Simulation summary

We ran evGW0@r2SCAN on monoclinic ordered Mg$_{0.5}$Zn$_{0.5}$S$_{0.5}$Se$_{0.5}$ in Pm, No. 6 (-1.6% biaxial strain parallel to (001)) and found that its calculated min. direct gap is 3.772 eV.
We ran PBEsol+DMFT on Mn3Pt2Pd5 in P4/mmm and found that its long-time d-shell moment in the paramagnet (maximum over sites) is 3.913 μB and its largest instantaneous d-shell magnetic moment is 4.008 μB.
We ran HSE06@PBE on monoclinic ordered Sn$_{0.25}$Ge$_{0.75}$Se$_{0.75}$Te$_{0.25}$ in Pm, No. 6 and found that its calculated band-gap energy is 0.90 eV.
When orthorhombic I$_4$RbTl$_3$ in Cmmm, No. 65 is calculated with PBEsol, the E$_f$ is -0.96 eV atom⁻¹.
We ran TM on Ba2Cu6In in P-3m1 and found that its DOS within ~0.2 eV of E$_F$ is 0.527 states/eV per atom.
When VReSe4 in Cm (at 4 GPa) is calculated with PBEsol+DMFT, the long-time d-shell moment in the paramagnet (maximum over sites) is 0.128 μB, the largest instantaneous d-shell magnetic moment is 1.778 μB and the QP mass enhancement is 1.085.
We ran B3LYP on Cu2SiSe3 in Cc (+2.25% biaxial strain in the (010) plane) and found that its calculated band-gap energy is 1.58 eV.
When orthorhombic MgPPb$_2$Sb in Cmc2$_1$, No. 36 is calculated with HSE06, the volume per atom is 28.4 Å3/atom.
We ran LDA on orthorhombic C$_8$H$_6$Cl$_2$N$_2$ in Pca2$_1$, No. 29 and found that its calculated min. direct gap is 3.091 eV. Measurements on C8H6Cl2N2 (Pca21) find an optical gap of 3.8 eV (single crystal, along b, 294 K, polarized transmittance).
We ran LDA on WMoP2As2 in Cm (+2.25% biaxial strain in the (010) plane) and found that its DOS within ~0.2 eV of E$_F$ is 0.185 states/eV per atom.
When hexagonal AsHInRb in P6$_3$mc, No. 186 is calculated with vdW-DF3-opt1, the volume per atom is 25.7 Å3/atom.
When monoclinic C$_6$H$_{11}$F$_6$N$_2$P in P2$_1$/c, No. 14 (2 GPa) is calculated with r2SCAN+rVV10 (remark: doubtful), the harmonic mean of the directional hole effective masses is 6.211 m₀.